{"compound": "TaNbN2", "space_group": "C2", "system": "-1.2% uniaxial strain along [100]", "method": "DFT-PBE", "lattice constant a [Å]": 4.067, "lattice constant b [Å]": 10.32, "lattice constant c [Å]": 6.519, "density [g/cm³]": 11.57, "mean distance to the nearest neighbour [Å]": 2.201, "shortest distance from N to its first shell of neighbours [Å]": 2.199}
{"compound": "BaMn2Sb2O8", "space_group": "R-3", "method": "PBE+U", "lattice constant a [Å]": 5.398, "lattice constant c [Å]": 24.07}
{"compound": "W3MoS8", "system": "sheet, -1% uniaxial strain in its plane, at right angles to a shortest lattice vector", "method": "HSE06@PBE", "theoretical smallest direct gap [eV]": 2.412}
{"compound": "TiTe2 (titanium ditelluride)", "space_group": "Fd-3m", "method": "DFT (LDA)", "density [g/cm³]": 6.584, "mean distance to the nearest neighbour [Å]": 2.724, "lattice constant a [Å]": 10.69, "mean distance from the Ti site to its 6 nearest neighbours [Å]": 2.724, "measured": "TiTe2 (P-3m1): density = 6.24 g/cm³"}
{"compound": "RbNaHI", "space_group": "P4mm", "method": "HSE06@PBE", "theoretical smallest direct gap [eV]": 4.594}
{"compound": "CuGaAsF", "space_group": "I212121", "method": "DFT-PBE", "volume [Å³ per atom]": 21.5}
{"compound": "ordered Zr0.4Ti0.6N", "space_group": "I4/mmm", "system": "-1.5% biaxial strain parallel to (001)", "method": "DFT-PBE", "theoretical band gap [eV]": 0.00}
{"compound": "CaSrHf2O6", "space_group": "P4/mmm", "method": "MACE-MPA-0 (machine-learned potential)", "bulk modulus [GPa]": 167}
{"compound": "MnSe2", "space_group": "Pa-3", "system": "spins alternating (111) planes", "method": "DFT (LDA)", "density of states within about 0.4 eV of the Fermi level [states/eV per atom]": 0.923, "largest spin moment on one atom [μB]": 1.654, "measured": "MnSe2 (pyrite, Pa-3): ordered moment = 5 μB (for Mn)"}
{"compound": "Ti3CN2", "space_group": "P-3m1", "method": "DFT (r2SCAN)", "lowest optical phonon at the zone centre (negative if imaginary) [cm⁻¹]": 172.3}
{"compound": "BaGe (barium monogermanide)", "space_group": "Cmcm", "system": "uniaxial [100] strain of +2%, laterally clamped", "method": "DFT-PBE", "mean distance to the nearest neighbour [Å]": 3.093, "shortest distance from Ge to its first shell of neighbours [Å]": 2.686, "longest distance from Ge to its first shell of neighbours [Å]": 2.686}
{"compound": "HfPt2Se6", "space_group": "P-3m1", "system": "+1% uniaxial strain along [1-100]", "method": "PBE+D3(BJ)", "lattice constant a [Å]": 3.761, "lattice constant c [Å]": 15.98, "density [g/cm³]": 8.902, "mean distance to the nearest neighbour [Å]": 2.569, "shortest distance from Hf to its first shell of neighbours [Å]": 2.675, "longest distance from Hf to its first shell of neighbours [Å]": 2.683}
{"compound": "Sn3SiSe8", "space_group": "P-3m1", "method": "MACE-MPA-0+D3(BJ) (machine-learned potential)", "shear modulus (Hill average) [GPa]": 16.67, "Young's modulus (Hill average) [GPa]": 42.11, "elastic constant C11 [GPa]": 96.99, "elastic constant C12 [GPa]": 33.79, "elastic constant C13 [GPa]": 9.34, "elastic constant C33 [GPa]": 27.48}
{"compound": "TlInClBr", "space_group": "P4mm", "method": "DFT-PBE", "remark": "without LO-TO splitting", "highest zone-center phonon frequency [cm⁻¹]": 126}
{"compound": "In3ClBr2", "space_group": "P-6m2", "method": "DFT (LDA)", "volume [Å³ per atom]": 30.8}
{"compound": "inverse spinel magnesium gallate", "space_group": "Imma", "method": "GLLB-SC", "theoretical band gap [eV]": 5.04}
{"compound": "TaWMoP3", "space_group": "P-6m2", "system": "P-6m2 ordering, 14% unlike pairs", "method": "DFT-PBE", "remark": "doubtful: it includes the strain energy of another functional's geometry", "formation energy [eV per atom]": -0.66}
{"compound": "LaYO3 (lanthanum yttrium oxide)", "space_group": "P3m1", "method": "DFT-PBEsol", "lowest optical phonon at the zone centre (negative if imaginary) [cm⁻¹]": 119.6, "mean electronic relative permittivity": 4.709}
{"compound": "TiW", "space_group": "R3", "method": "EAM (force field)", "volume [Å³ per atom]": 17.3}
{"compound": "TaNbO5", "space_group": "Pmc21", "system": "uniaxial [100] strain of -4.5%, laterally clamped", "method": "DFT-PBEsol", "mean distance to the nearest neighbour [Å]": 1.912, "shortest distance from O to its first shell of neighbours [Å]": 1.882, "longest distance from O to its first shell of neighbours [Å]": 2.090}
{"compound": "InVO4 (indium vanadate)", "space_group": "Cmmm", "method": "hybrid DFT (HSE06)", "theoretical smallest direct gap [eV]": 1.962}
{"compound": "InBN2", "space_group": "R3m", "method": "DFT-PBE", "remark": "without LO-TO splitting", "highest zone-center phonon frequency [cm⁻¹]": 1137}
{"compound": "Mg3Zn4O7", "space_group": "Imm2", "system": "shear strain of +0.75% between the [010] and [100] directions", "method": "DFT-PBEsol", "hole mass (harmonic mean over directions) [m_e]": 1.168, "energy relative to the unstrained cell [meV/atom]": 0.042, "shear stress [GPa]": 0.144}
{"compound": "Ta2Mo2CN3", "space_group": "P4/mmm", "system": "pressurized to 8 GPa", "method": "LAK", "density of states within about 0.2 eV of the Fermi level [states/eV per atom]": 0.566}
{"compound": "Ni2GeSi", "space_group": "P21/m", "method": "SevenNet-0 (machine-learned potential)", "remark": "without LO-TO splitting", "highest zone-center phonon frequency [cm⁻¹]": 352}
{"compound": "NaBa4Sb3O", "space_group": "I4/mcm", "method": "DFT (r2SCAN)", "remark": "doubtful: it includes the strain energy of another functional's geometry", "formation energy [eV per atom]": -1.52}
{"compound": "ScAlN2", "space_group": "P4/mmm", "system": "+1.6% biaxial strain in the (100) plane", "method": "AM05", "theoretical smallest direct gap [eV]": 0.546}
{"compound": "AuSn2", "space_group": "I4/mmm", "method": "r2SCAN+rVV10", "remark": "doubtful: the k-mesh, or the interpolation on it, may be too coarse", "density of states within about 0.2 eV of the Fermi level [states/eV per atom]": 0.332, "mean Fermi velocity [10⁵ m/s]": 10.21}
{"compound": "Ga2S2Te", "space_group": "I41md", "system": "+1.6% biaxial strain parallel to (001)", "method": "PBE+D3(BJ)", "theoretical band gap [eV]": 2.11}
{"compound": "stannite CZTSe", "system": "pressurized to 6 GPa", "method": "MACE-MPA-0 (machine-learned potential)", "remark": "without LO-TO splitting", "highest zone-center phonon frequency [cm⁻¹]": 241, "measured": "Cu2ZnSnSe4 (I-4) at ambient pressure: highest zone-centre phonon = 236 cm⁻¹ (powder, Raman)"}
{"compound": "ordered Sn0.1Si0.9", "space_group": "I-4", "method": "SevenNet-0 (machine-learned potential)", "remark": "without LO-TO splitting", "highest zone-center phonon frequency [cm⁻¹]": 415}
{"compound": "SrMg3", "space_group": "P63/mmc", "system": "+2.25% (0001) biaxial strain, out-of-plane dimension fixed", "method": "DFT (r2SCAN)", "density of states within about 0.2 eV of the Fermi level [states/eV per atom]": 0.635, "mean in-plane stress, positive in tension [GPa]": 1.048}